Calculated properties

HSE06 run on InGaAsSb (P4/mmm) finished: D(E) averaged from about 0.2 eV below to about 0.2 eV above EF = 0.449 states/eV per atom, mean Fermi velocity ⟨vF⟩ = 9.620 10⁵ m/s
SevenNet-l3i5 (machine-learned potential) run on Bi₂Ir (#12) finished: heat of formation = 0.0 eV/atom
PBEsol+SOC run on Ni₂USi₂ (#129) finished: D(E) averaged from about 0.2 eV below to about 0.2 eV above EF = 1.598 states/eV per atom, max. atomic spin moment ms = 1.094 μ_B, magnitude of the largest atomic orbital magnetic moment = 1.767 μ_B
PBEsol run on Cr₂Ta₃ (#139) finished: V/N = 15 Å³/atom
r²SCAN+D3(BJ) run on Zr2TiPtSe8 (P2/m), at 3 GPa finished: D(E) averaged from about 0.4 eV below to about 0.4 eV above EF = 0.183 states/eV per atom
LDA run on HfVPt2Se8 (P2/m), no spin (remark: doubtful: it includes the strain energy of another functional's geometry) finished: ΔE with respect to the FM-initialized state = 79.67 meV per V atom
PBEsol run on BiInAu₃ (#156), biaxially strained by +3% in the (0001) plane finished: D(E) averaged from about 0.2 eV below to about 0.2 eV above EF = 0.355 states/eV per atom, mean in-plane stress (negative in compression) = 3.453 GPa
r2SCAN run on AlGa₄BN₄Sb₂ (#8) finished: ρ_calc = 5.842 g/cm^3, nearest-neighbor distance averaged over all atoms = 1.929 Å, unit-cell parameter a = 6.124 Å, unit-cell parameter b = 10.07 Å, c-axis length = 6.099 Å, conventional unit-cell parameter β = 111.3 deg
SCAN+rVV10 run on rhenium triboride (ReB₃) (#166), biaxially strained by -3% in the (0001) plane finished: D(E) averaged from about 0.2 eV below to about 0.2 eV above EF = 0.236 states/eV per atom, ΔE vs. the undeformed cell = 28.92 meV/atom, mean in-plane stress (negative in compression) = -18.31 GPa
HSE12 run on MoW₂NbS₈ (#156), uniaxial [11̄00] strain of +1.2% finished: D(E) averaged from about 0.4 eV below to about 0.4 eV above EF = 0.158 states/eV per atom
PBEsol run on GaZnTi₆ (#200), under biaxial strain of +4.5% in the (001) plane, other dimensions fixed finished: D(E) averaged from about 0.2 eV below to about 0.2 eV above EF = 1.013 states/eV per atom, ΔE vs. the undeformed cell = 49.66 meV/atom, mean in-plane stress (negative in compression) = 11.23 GPa
HSE03 run on Sr2CuMnO3Se (P4/nmm) finished: max. atomic spin moment ms = 3.709 μ_B; vs observed: ordered moment = 3.76 μB (for Mn, neutron powder diffraction)
r2SCAN run on Ga₆InP₇ (#119), under biaxial strain of +2% in the (110) plane, other dimensions fixed finished: me* = 0.11 mₑ
LAK run on Ag2CdSnS2Se2 (Fmm2) finished: computed Eg = 0.6 eV
rSCAN run on Sc2RuCu (Fm-3m) finished: D(E) averaged from about 0.2 eV below to about 0.2 eV above EF = 0.535 states/eV per atom, mean Fermi velocity ⟨vF⟩ = 5.655 10⁵ m/s
PET-MAD-S 1.6+D3(BJ) (machine-learned potential) run on SrLaAsSe (C2) finished: G_VRH = 35.48 GPa, VRH Young's modulus = 86.72 GPa, maximum phonon frequency at Γ (simulation cell) = 171.8 cm⁻¹, energy relative to the ordered R3m structure = 10.05 meV/atom, Hill-averaged Poisson ratio = 0.222, longitudinal sound velocity vl (polycrystalline) = 4.327 km s⁻¹
RPA@r²SCAN run on Ru₅Rh₃ (#119) finished: heat of formation = 0.1 eV/atom
HSE06 run on Cu₂GeS₂Te (#44) finished: computed Eg = 1.1 eV
r²SCAN+D3(BJ) run on C₁₈H₈N₄Se₂ (#12) finished: ρ_calc = 2.171 g/cm^3, nearest-neighbor distance averaged over all atoms = 1.257 Å, unit-cell parameter a = 11.45 Å, unit-cell parameter b = 18.02 Å, c-axis length = 3.293 Å, conventional unit-cell parameter β = 99.34 deg
PBEsol run on Bi₂GeN (#194) finished: heat of formation = 0.5 eV/atom
RPA@r²SCAN run on RuNbN (#129) finished: heat of formation = -0.6 eV/atom
optPBE-vdW run on MnLa₂CdO₆ (#148) finished: heat of formation = -2.7 eV/atom
SevenNet-l3i5 (machine-learned potential) run on In₃Ni₄Y₂ (#164) finished: elastic modulus C11 = 131.6 GPa, elastic modulus C12 = 85.52 GPa, elastic modulus C13 = 70.09 GPa, elastic modulus C33 = 125.7 GPa, elastic modulus C44 = 1.70 GPa
PET-OMAD-S (machine-learned potential) run on Al₃Ga₄P₂As₅ (#160) finished: B0 = 69 GPa
rVV10 run on C₁₀H₆Cl₂N₂O₄ (#2), biaxially strained by -2% in the (001) plane finished: ΔE vs. the undeformed cell = 0.829 meV/atom, mean in-plane stress (negative in compression) = -0.652 GPa
HSE06 run on LuIrFeB2 (I-4m2) finished: computed Eg = 0.0 eV
BEEF-vdW run on Sr4In3Al (Pmm2) finished: D(E) averaged from about 0.2 eV below to about 0.2 eV above EF = 0.579 states/eV per atom
PBEsol run on titanium(III) nitride (TiN) (#187) finished: net magnetization = 0.2 μB per atom
LDA+U run on nickel(III) fluoride (NiF₃) (#221) finished: D(E) averaged from about 0.2 eV below to about 0.2 eV above EF = 0.255 states/eV per atom, mean Fermi velocity ⟨vF⟩ = 3.584 10⁵ m/s
PBEsol run on Cu3SbS4 (Amm2), Imm2 order (remark: doubtful: a label or description may not fit the structure that was computed) finished: heat of formation = -0.2 eV/atom; vs observed: Cu3SbS4 (I-42m): formation enthalpy = -248 kJ/mol, or -0.321 eV/atom (powder, 298 K, EMF)
r²SCAN+D3(BJ) run on V₂ZrSnSe₈ (#10), at a pressure of 1 GPa finished: V/N = 23 Å³/atom
MACE-MPA-0 (machine-learned potential) run on CrNi2Al3 (P4/mmm), -2% biaxial strain in the (001) plane (remark: not the ground state) finished: ΔE vs. the undeformed cell = 2.165 meV/atom, mean in-plane stress (negative in compression) = -1.286 GPa